GGA-PBEsol run on (10-10)-oriented δ-AuSn surface in No. 194, 15.0 Å thick film finished: surface energy per unit area = 0.69 J/m2
GFN1-xTB (tight binding) run on TiMoWSnS8 in No. 2 finished: average volume per atom = 18.9 A^3/atom
rev-vdW-DF2 run on Sn4S3Se in No. 6, two-dimensional crystal, 1L nanosheet finished: theoretical energy gap = 0.96 eV; vs measured: SnS0.75Se0.25 (alloy, orthorhombic, Pnma): smallest direct gap 1.2 eV (film, UV-Vis transmission)
DFT-LDA run on hafnium titanium nitride HfTiN2 in No. 59, (0 1 0) surface plane, 6.6 Å thick film finished: average DOS within approximately ±0.2 eV of the Fermi level = 0.360 states/eV per atom
GGA-PBEsol run on strontium copper germanide SrCu2Ge2 in No. 139, neutral Cu vacancy (VCu), simulation box of 25 atoms finished: average DOS within approximately ±0.4 eV of the Fermi level = 0.371 states/eV per atom
SevenNet-0+D3(BJ) (machine-learned potential) run on BiSbSeTe2 in No. 160, two-dimensional crystal, 1L nanosheet finished: energy of cleavage = 0.47 J/m2
PET-OMat-S (machine-learned potential) run on SnSi6C7 in No. 160 finished: ΔEf = -0.03 eV/atom
r2SCAN meta-GGA run on TiSiC2 in P3m1, Bi substituting for Ti (site 3 of 3), 1 in 9 finished: substitutional energy = 4.63 eV
PET-OMat-S (machine-learned potential) run on NiCuAl2 intermetallic in No. 8, (0 1 0) surface plane, 7.3 Å thick film finished: surface energy per unit area = 1.70 J/m2
GGA-PBE run on cesium silver copper oxide Cs2AgCuO2 in No. 12, (0 1 0) surface plane, 5.9 Å thick film finished: CBM depth below vacuum = 1.27 eV
GGA-PBEsol run on indium gallium aluminum phosphide InGa2Al2P5 in No. 160, (11-20) surface plane, 3.9 Å thick film finished: surface energy per unit area = 0.69 J/m2
GGA-PBEsol run on OsGa3 in P42/mnm, (001) surface, 10.1 Å film finished: work function φ = 4.60 eV
GGA-PBEsol run on VNbO4 in P-421m, (100) surface, 7.0 Å film finished: magnetization M = 0.22 μB per atom
WC run on (0 1 0)-oriented marcasite-type osmium diphosphide surface in No. 58, 8.8 Å thick film (remark: doubtful: the gap is so narrow that the bands may be crossed or inverted) finished: theoretical energy gap = 0.06 eV; vs measured: bulk OsP2 (Pnnm): band gap 1.13 eV (powder, 298 K, diffuse reflectance)
r2SCAN meta-GGA run on Nb4C3N2 in C2/m (remark: doubtful: it includes the strain energy of another functional's geometry) finished: ΔE_mix vs. I4/m Nb4N5 and I4/m Nb4C5 = -44.25 meV per atom
HSE06@PBE run on table salt, film with its surfaces parallel to the (001) planes, around 14 angstroms thick, outermost sodium swapped out for lithium finished: theoretical direct band gap = 6.383 eV
WC run on Mn3PtNi8 intermetallic in No. 123, Co-on-Ni substitution (CoNi) (site 2 of 3), 12.5% Co doping finished: average DOS within approximately ±0.4 eV of the Fermi level = 1.117 states/eV per atom, spin polarisation near the Fermi level = 1.16 %, net spin magnetization integrated over the cell = 15.03 μB, largest on-site spin moment = 3.300 μB
rev-vdW-DF2 run on Ge5Si3 in P3m1 finished: average volume per atom = 22.5 A^3/atom
DFT-LDA run on lithium tantalum niobium nitride Li2TaNbN4 in No. 12, (0 1 0) surface plane, 6.1 Å thick film finished: mean nearest-neighbour distance = 1.948 Å, film thickness t from the outermost nuclear positions = 4.565 Å, shortest interatomic distance = 1.904 Å
GGA-PBEsol run on Sn2SiGe3 in No. 8 finished: calculated density = 5.145 g cm⁻³, mean nearest-neighbour distance = 2.491 Å, a-axis lattice constant = 18.25 Å, lattice parameter b = 4.186 Å, c-axis length = 8.396 Å, interaxial angle β in the conventional cell = 103.4 °
GGA-PBEsol run on zirconium titanium silicide ZrTiSi2, film with its surfaces parallel to the (100) planes, ~10 Å thick, indexed on the ordered crystal's axes, outermost Zr replaced by Hf finished: average DOS within approximately ±0.2 eV of the Fermi level = 0.569 states/eV per atom
GFN1-xTB (tight binding) run on NbWS3Se in No. 156 finished: average DOS within approximately ±0.4 eV of the Fermi level = 0.535 states/eV per atom
GGA-PBEsol run on 2H delafossite silver cobalt oxide, Mg-on-Co substitution (MgCo), substitution level 1/8 finished: a-axis lattice constant = 2.864 Å, c-axis length = 12.18 Å, average nearest-neighbor distance at the 6-coordinate dopant site = 2.006 Å, volume change per atom = 1.142 %
GGA-PBEsol run on Au4Pb2AsP2Sb in No. 8 finished: average DOS within approximately ±0.4 eV of the Fermi level = 0.350 states/eV per atom